Calculated properties

Within DFT-r2SCAN, TaNb<sub>2</sub>N<sub>3</sub> in Cm, No. 8 is found to have a calculated largest E<sub>g</sub> near the Fermi energy of 0.667 eV and a calculated highest occupied to lowest unoccupied eigenvalue gap of 0.667 eV.
Cs<sub>5</sub>Rb<sub>6</sub>NaO<sub>12</sub> in Pmm2, No. 25 was studied in WC (remark: doubtful: it includes the strain energy of another functional's geometry), where its ΔE<sub>f</sub> equals -1.0 eV/atom.
Within r2SCAN+rVV10, Zr<sub>4</sub>PtPd<sub>3</sub>Si<sub>2</sub>Ge<sub>2</sub> in Pm, No. 6 is found to have a calculated electronic band gap of 0.0 eV.
Within DFT-PBE, the (11-20) surface of α-LiGaO2 in R-3m (7.3 Å film) is found to have an ionization potential (IP) of 5.8 eV.
Within DFT-r2SCAN, Ir<sub>2</sub>PtNiSi<sub>4</sub> in Pm, No. 6 is found to have a D(E) averaged from about 0.4 eV below to about 0.4 eV above E<sub>F</sub> of 0.206 states/eV per atom.
A sheet of PbSnO<sub>2</sub> in Imma, No. 74 (layer number N = 1) was studied in PBE0@PBE, where its E<sub>vac</sub> − E<sub>CBM</sub> equals 1.6 eV.
ZrSe<sub>2</sub> (zirconium(IV) selenide) in P2<sub>1</sub>/c, No. 14 was studied in GFN1-xTB (tight binding), where its volume per atom equals 23 Å³ per atom.
Co<sub>2</sub>Pd<sub>3</sub>PtNi<sub>2</sub> in Amm2, No. 38 was studied in rVV10, where its calculated electronic band gap equals 0.0 eV.
Measurements on In0.5Ga0.5N (alloy, wurtzite, P63mc) find a band gap of 1.75 eV (film, 295 K, optical absorption). the (11-20) InGaN<sub>2</sub> surface in R-3m, No. 166 (9.4 Å thick) was studied in DFT-PBEsol, where its calculated electronic band gap equals 0.0 eV.
Within DFT-r2SCAN, the (001) surface of KAgSiO3 in C2/c (10.0 Å film) is found to have an ionization potential (IP) of 4.1 eV.
A Vac<sub>Zr</sub><sup>×</sup> center in cubic perovskite barium zirconium oxide (relative to the pure elements, supercell of 40 atoms) was studied in DFT-PBEsol, where its ΔE<sub>f</sub> equals 16.4 eV.
Experimentally, CdS (P63mc) has a formation enthalpy of -34.5 kcal/mol (α, wurtzite, 298 K). wurtzite cadmium monosulfide was studied in PET-MAD-S 1.6 (machine-learned potential), where its ΔE<sub>f</sub> equals -0.8 eV/atom.
Within RPBE, BSb (boron antimonide) in F-43m, No. 216 is found to have a ΔE<sub>f</sub> of 0.4 eV/atom.
Within PET-OMat-S (machine-learned potential), the (110) chalcopyrite silver gallium ditelluride surface (11.1 Å thick) is found to have a γ<sub>surf</sub> of 0.2 J/m^2.
Within DFT-PBE, the (11-20) surface plane of LaLuO<sub>3</sub> (lanthanum lutetium oxide) in P3m1, No. 156 (5.6 Å thick) is found to have an E<sub>vac</sub> − E<sub>CBM</sub> of 1.5 eV.
Experimentally, RbZnF3 (Pm-3m) has a refractive index of 1.508 (powder, at 589 nm, grain immersion). Within PBE+D2, cubic perovskite rubidium trifluorozincate is found to have a mean clamped-ion dielectric constant of 2.485, a long-wavelength index of refraction (isotropic average) of 1.577 and a birefringence (n<sub>e</sub> − n<sub>o</sub>) of 0.000.
A (110) film of InAs (indium monoarsenide) (ca. 11 Å thick, outermost arsenic exchanged for phosphorus) was studied in DFT-HSE06, where its ionization potential (IP) equals 5.4 eV.
Within DFT-PBEsol, the (110) surface of rock-salt ScN in Fm-3m (12.8 Å film) is found to have an ionization potential (IP) of 3.4 eV.
Sn<sub>3</sub>Si<sub>3</sub>Ge<sub>2</sub> in P1, No. 1 was studied in SCAN (remark: doubtful: it includes the strain energy of another functional's geometry), where its ΔE<sub>f</sub> equals 0.3 eV/atom.
CaMgO<sub>4</sub> in P2<sub>1</sub>/c, No. 14 was studied in DFT-r2SCAN, where its ΔE<sub>f</sub> equals -2.0 eV/atom.
the (10-10) wurtzite germanium carbide surface (H-terminated 5.6 Å slab) was studied in HSE06@PBE, where its E<sub>vac</sub> − E<sub>CBM</sub> equals 1.2 eV.
Within AM05, the (100) surface of NbMo in Cmmm (9.6 Å film) is found to have an electron work function of 3.2 eV.
W<sub>3</sub>S<sub>4</sub>Se<sub>2</sub> in Cm, No. 8 was studied in PBE+D3(BJ), where its ΔE<sub>f</sub> equals -0.8 eV/atom.
A F<sub>O</sub> center (next to 5 Li and 1 Mo) in Li<sub>6</sub>GeMoO<sub>8</sub> in P2, No. 3 (F doping level: 12.5%) was studied in DFT-PBE, where its a-axis length equals 5.121 angstrom, its unit-cell edge length b equals 5.976 angstrom, its c lattice constant equals 5.127 angstrom, its ⟨d⟩ from the doped site to its 6 NNs equals 2.138 angstrom and its relative variation of the volume per atom equals 0.998 %.